tetragonal WO₂ (P4₂/mnm, No. 136) | r2SCAN+U | incompressibility 260 GPa
calcium ferrite-type CaAl2O4 (Pnma) | DFT (r2SCAN) | atomic volume 9 Å³ per atom [observed: CaAl2O4 (P21/c): volume = 12.73 Å³/atom (diffraction)]
hexagonal Ta₁₂CrGa₅C₆ (P6̄2m, No. 189) | DFT (PBEsol) | heat of formation -0.5 eV/atom
orthorhombic La₂V₂Ge₃ (Immm, No. 71) | DFT (r2SCAN) | atomic volume 22 Å³ per atom
triclinic MgTi₁₄O₂₅ (P1, No. 1) | r2SCAN+U (remark: the magnetic order is undecided) | maximum atomic magnetic moment μ_max 0.66 μB | μ_0M_s 0.00 T
monoclinic Sr₂Gd₂Lu₂NiTe₅ (Cm, No. 8) | DFT (r2SCAN) | atomic volume 31 Å³ per atom
Mg2AlCr3O6(CO3)2 (R3) | DFT (r2SCAN) | atomic volume 10 Å³ per atom
D03 Cu₃Al | DFT (r2SCAN) | incompressibility 152 GPa
tetragonal Ti₃V₂N₅ (P4/mmm, No. 123), no spin | DFT (r2SCAN) | volumetric mass density 5.74 g cm⁻³ | cohesive energy (E_coh) 6.36 eV/atom | D(EF) 0.589 per eV per atom
LaAl4Si3 (P-1) | DFT (r2SCAN) | atomic volume 22 Å³ per atom
Ti3Mn3Ge2Si (P-62m), (11-21) surface | DFT (r2SCAN) | surface energy γ 1.8 J m-2
tetragonal NiMn₂O₄ (P4₁22, No. 91), (110) face | r2SCAN+U | ionization potential (IP) 5.0 eV
orthorhombic TcRu₃ (Pmmn, No. 59), (012) face | DFT (r2SCAN) | WF 4.9 eV
orthorhombic Mn₂Co₄B₃ (Pmma, No. 51), (311) face | DFT (r2SCAN) | surface energy γ 2.5 J m-2
tetradymite (Bi₂Te₂S), no spin | r2SCAN+rVV10 | volumetric mass density 7.34 g cm⁻³ | cohesive energy (E_coh) 2.98 eV/atom [observed: Bi2Te2S (tetradymite, R-3m): density = 7.4 g/cm³]
wurtzite ZnTe (P6₃mc, No. 186) | r2SCAN+rVV10 | incompressibility 52 GPa [observed: ZnTe (F-43m): bulk modulus = 51 GPa]
orthorhombic Ru₂P₂S (Cmc2₁, No. 36) | r2SCAN+rVV10 | atomic volume 15 Å³ per atom
tetragonal Zr₂CrAg (P4/nmm, No. 129) | DFT (r2SCAN) | volumetric mass density 7.43 g cm⁻³ | decomposition energy (negative if stable) 79 meV atom⁻¹ | cohesive energy (E_coh) 4.43 eV/atom | D(EF) 0.69 per eV per atom
Hf3TaFe8 (P3m1) | DFT (r2SCAN) | incompressibility 157 GPa [observed: Hf3TaFe8 (alloy, P63/mmc): bulk modulus = 247 GPa (synchrotron X-ray diffraction to 10 GPa)]
monoclinic Sc₂IrO₅ (Cm, No. 8) | hybrid DFT (HSE06) | heat of formation -2.6 eV/atom
monoclinic FeRuP₃ (C2/m, No. 12) | r2SCAN+rVV10 | maximum atomic magnetic moment μ_max 1.10 μB | μ_0M_s 0.00 T | abs(P(EF)) 0.00 % | ferromagnetic stabilization energy relative to the lowest competing magnetic order -26 meV per magnetic atom
cubic RhSbSe (P2₁3, No. 198) | DD-r2SCANH with spin-orbit coupling | calculated energy band gap 1.0 eV
tetragonal Ba₄CuO₄ (P4/nmm, No. 129) | PET-MAD, harmonic, on a structure that the potential relaxed and DFT didn't | wavenumber of the lowest-lying q = 0 optical phonon computed with an ML potential (negative for an unstable mode) 9 cm-1 | highest Γ-point phonon frequency without LO-TO splitting (machine-learning potential) 500 cm-1 | lowest cell-doubling zone-boundary phonon frequency (MLIP, imaginary modes shown as negative) -13 cm-1 | most negative phonon frequency (MLIP, 0 if no imaginary modes) -13 cm-1 | highest phonon frequency from a machine-learned interatomic potential 500 cm-1
tetragonal ThTiO₄ (I4₁/a, No. 88) | DFT (r2SCAN) | net magnetization 0.0 μB per atom